Compound  Space group  Case  Functional  Remark  Result  experimental value
TaVO5  Pm  -  BLYP  doubtful: it includes the strain energy of another functional's geometry  ΔHf -2.67 eV atom⁻¹  -
Sc2YInO6  R3  +0.5% biaxial strain in the (0001) plane  LDA  -  average volume per atom 12.1 Å^3/atom  -
Zn8S2Se3Te3  Pm  -1.5% biaxial strain in the (001) plane  PBE  -  computed smallest valence-to-conduction band gap at the same k-point 0.422 eV  -
Ge3SnO8  C2/m  -  HSE06@PBE  -  computed band-gap energy 3.14 eV  -
B2 VFe  -  -1.5% biaxial strain in the (001) plane  revPBE  -  average volume per atom 12.2 Å^3/atom  unstrained VFe (Pm-3m): volume 12.32 Å³/atom (diffraction)
BaPbNb2O6  P4/mmm  P4/mmm order with 33% unlike pairs  LAK  doubtful: it includes the strain energy of another functional's geometry  ΔE relative to the Fm-3m configuration 1.544 meV/atom  -
YPt2PbP  P4/nmm  -  PET-MAD-S 1.6 (machine-learned potential)  -  ΔHf -0.67 eV atom⁻¹  -
WTeO6  P4mm  -  PBEsol  doubtful  hole effective mass (harmonic mean over directions) 1.440 m₀  -
RuRhCo2  Cm  -1% biaxial strain in the (010) plane  PBEsol  -  N(E) within ~0.2 eV of EF 1.284 states/eV per atom; mean carrier speed at the Fermi energy 2.732 10⁵ m/s; spin polarization around the Fermi energy 2.17 %; maximum local spin moment 1.377 μ_B  -
SrMn3Ni4O12  Im-3  -  r2SCAN  -  magnetization M 0.75 Bohr magnetons per atom  -
TlCuTiN2  P-4m2  -  RPBE  doubtful: it includes the strain energy of another functional's geometry  ΔHf -0.16 eV atom⁻¹  -
anti-NiAs-type niobium nitride  -  +2.4% biaxial strain in the (0001) plane  PBEsol  -  N(E) within ~0.2 eV of EF 0.247 states/eV per atom; mean carrier speed at the Fermi energy 4.799 10⁵ m/s; energy relative to the unstrained structure 26.15 meV/atom; direction-averaged in-plane stress σip (positive for tension) 16.19 GPa  -
PtGe  F-43m  -  PET-MAD-S 1.6 (machine-learned potential)  -  average volume per atom 21.6 Å^3/atom  PtGe (Pnma): volume 16.14 Å³/atom (diffraction)
Bi3AlO6  Imm2  -  PBE  doubtful: it includes the strain energy of another functional's geometry  ΔHf -1.30 eV atom⁻¹  -
InGaAl2S6  R3  -  PBE  -  me* 0.13 m₀  -
PtAgPb  Imma  -  EAM (force field)  doubtful: it relaxed to a cell whose proportions differ from the given one's by over 8%  average volume per atom 20.3 Å^3/atom  -
VNbSe4  Cmmm  -2% biaxial strain in the (001) plane  PBE  -  N(E) within ~0.2 eV of EF 0.733 states/eV per atom; spin polarization around the Fermi energy 20.24 %; maximum local spin moment 0.661 μ_B  -
cubic cadmium fluoride  -  -  rSCAN  -  computed band-gap energy 3.59 eV  band gap 8.0 eV (approximate)
Ti2CuAl3  Cm  +1.5% biaxial strain in the (010) plane, other dimensions held  r2SCAN  -  average nearest-neighbor distance 2.704 Å; shortest bond length from Ti to its first coordination sphere 2.714 Å; d_max from Ti to its first coordination shell 3.013 Å  -
Mg3CdN  Pm-3m  -  SevenNet-0 (machine-learned potential)  -  polycrystalline P-wave velocity 4.911 km/s; speed of sound (shear waves, polycrystal) 2.380 km/s; ΘD (elastic) 308.6 K  -
ZrTa3Si4C8  I-4m2  -  PET-OMAD-S (machine-learned potential)  -  B0 193 GPa  -
HfZr2S5Se  P3m1  +4.5% shear strain between [1-100] and [11-20]  PBE+D3(BJ)  -  energy relative to the unstrained structure 7.707 meV/atom; shear stress 2.473 GPa  -
Ga6AlSb7  Imm2  at 3 GPa  r2SCAN  -  d_max from Al to its first coordination shell 2.632 Å; volumetric strain -4.816 %  -
Bi2RuFeO6  R3  -  MACE-MPA-0 (machine-learned potential)  -  B0 102 GPa  -